Computed values

Compound & Symmetry & System & Theory & Remark & Result & lab value \\
\hline
(112̄0) trigonal GaAl₃N₂P₂ surface & P3m1, #156 & 8.7 Å thin film & r2SCAN+rVV10 & - & specific surface energy 0.61 J m-2 & - \\
monoclinic lead zirconate titanate 50/50 & Cm, #8 & hydrogen atom occupying an oxygen lattice site (next to 2 Zr), 1/18 substitution & r2SCAN+rVV10 & - & net spin magnetic moment per cell 0.992 μB; largest local spin magnetic moment μ_spin 0.314 μB & - \\
(100) tetragonal AcZnPO surface & P4/nmm, #129 & 18.3 Å thin film & DFT-PBEsol & - & electron affinity (EA) 3.01 eV & - \\
chalcopyrite zinc tin diarsenide & I4̄2d, #122 & - & hybrid DFT (HSE06) & - & volume per atom 25.4 Å³/atom & volume = 25.04 Å³/atom (diffraction) \\
triclinic SrZn₃Ga₉ & P1̄, #2 & neutral strontium self-interstitial, calculated in a cell of 26 atoms & DFT-PBEsol & doubtful: a label or description may not fit the structure that was computed & density of states within about 0.4 eV of the Fermi energy 0.336 states/eV per atom & - \\
hexagonal In₂TeSe & P6̄m2, #187 & - & SevenNet-0+D3(BJ) (machine-learned potential) & - & C44 4.83 GPa; ν_VRH 0.352 & - \\
monoclinic Ni₃Pd₅Se₈ & C2/m, #12 & - & DFT (r2SCAN) & - & formation energy per atom -0.28 eV per atom & - \\
triclinic RbNbI₄Cl₂ & P1̄, #2 & - & sX-LDA & - & hole conductivity effective mass (directional harmonic mean) 0.514 m_e & - \\
orthorhombic MgSc₃Au₂ & Pmc2₁, #26 & indium atom occupying a magnesium lattice site, 1/4 substitution & DFT (r2SCAN) & - & ΔE_sub -0.23 eV & - \\
TiNiGe & - & (110) slab, ~8 Å thick, indexed on the ordered crystal's axes, outermost Ge replaced by Si & hybrid DFT (HSE06) & - & computed band gap 0.43 eV & - \\
(112̄0) hexagonal ScAuSi surface & P6̄m2, #187 & 8.4 Å thin film & DFT-PBEsol & - & specific surface energy 1.71 J m-2 & - \\
rhombohedral YLuSc₂O₆ & R3, #146 & neutral vacancy on the scandium sublattice (site 2 of 2), calculated in a cell of 40 atoms & DFT (r2SCAN) & - & computed largest spacing between adjacent energy levels near the Fermi level 4.061 eV; computed energy gap between occupied and unoccupied states 0.568 eV & - \\
tetragonal NaAg₂Cl₃ & I4/mmm, #139 & - & DFT (LDA) & - & volume per atom 19.5 Å³/atom & - \\
tetragonal PdNiGe & P4/nmm, #129 & silicon atom occupying a germanium lattice site, 1/8 substitution & WC & doubtful: it includes the strain energy of another functional's geometry & ΔE_sub -0.72 eV & - \\
Mg4RhPd2Ag & R-3m & - & DFT-PBEsol & - & density of states within about 0.4 eV of the Fermi energy 0.399 states/eV per atom & - \\
PdAu3In3Sn3 & P3m1 & (11-20) surface, 4.4 Å film & DFT (r2SCAN) & - & specific surface energy 0.72 J m-2 & - \\
triclinic PtTeCl₂ & P1̄, #2 & - & GLLB-SC & doubtful & hole conductivity effective mass (directional harmonic mean) 1.278 m_e & - \\
(100) tetragonal CrPd₈ surface & I4/mmm, #139 & 4.1 Å thin film & hybrid DFT (HSE06) & not the ground state & computed band gap 0.00 eV & - \\
tetragonal MgSc₁₄Hf & P4/mmm, #123 & neutral vacancy on the scandium sublattice (site 4 of 5), calculated in a cell of 32 atoms & HSEsol & - & density of states within about 0.4 eV of the Fermi energy 1.220 states/eV per atom & - \\
orthorhombic La₃InO₆ & Cmc2₁, #36 & phosphorus atom occupying an oxygen lattice site (site 4 of 4), 1/24 substitution & hybrid DFT (HSE06) & - & ΔE_sub 5.46 eV & - \\
(112̄0) rhombohedral Cr₂GaN surface & R3m, #160 & 4.2 Å thin film & GAM & doubtful: the cells may be in different spin or electronic states, so their differences needn't come from the stated change & density of states within about 0.2 eV of the Fermi energy 0.647 states/eV per atom; spin polarization around the Fermi energy 43.33 % & - \\
monoclinic Ti₃NbCo₈ & Cm, #8 & neutral vacancy on the cobalt sublattice (site 1 of 4), 36-atom host supercell, chemical potentials taken from the elemental phases & SOGGA11 & doubtful: it includes the strain energy of another functional's geometry & formation enthalpy 1.05 eV & - \\
monoclinic GaAl₃P₂Sb₂ & Cm, #8 & - & TM & doubtful & electron effective mass 0.34 m_e & - \\
tetragonal La₂Pd₄AgSi₃ & P4̄m2, #115 & copper atom occupying a palladium lattice site (site 2 of 3), 1/16 substitution & DFT (r2SCAN) & - & density of states within about 0.4 eV of the Fermi energy 0.519 states/eV per atom & - \\
cubic CaLaAuCu & F4̄3m, #216 & neutral vacancy on the gold sublattice, 32-atom host supercell, chemical potentials taken from the elemental phases & DFT-PBEsol & - & formation enthalpy 1.91 eV & - \\
Zr2BN & Cmcm & (001) surface, 12.7 Å film & DFT-PBEsol & - & E_vac − EF 3.27 eV & - \\
hexagonal La₂Cu₉Mn₃P₇ & P6̄, #174 & antimony atom occupying a phosphorus lattice site (next to 3 Cu and 6 Mn), 1/14 substitution & PBEsol+DMFT & not the ground state & max. long-lived d moment (PM state) 3.680 μB; maximum instantaneous local moment of a d shell 3.795 μB & - \\
CdGeN2 & Pna21 & - & DFT-PBEsol & - & volume per atom 13.1 Å³/atom & - \\
monoclinic gallium(I) chloride & C2/m, #12 & nanosheet, N = 2 layers & DFT (LDA) & - & IP 4.86 eV & - \\
rhombohedral ZnAlAsS & R3m, #160 & - & HISS & - & computed smallest valence-to-conduction band gap at the same k-point 2.628 eV & - \\
CaBi & P4/mmm & (110) surface, 10.5 Å film & DFT (r2SCAN) & - & average nearest-neighbor distance 3.364 Å; height difference between the highest and lowest nuclei in the film 8.017 Å; min. internuclear distance 3.319 Å & - \\
monoclinic N₂H₃I₃ & P2₁/m, #11 & neutral vacancy on the hydrogen sublattice (site 1 of 2), calculated in a cell of 32 atoms & r2SCAN+rVV10 & doubtful & computed largest spacing between adjacent energy levels near the Fermi level 0.385 eV & - \\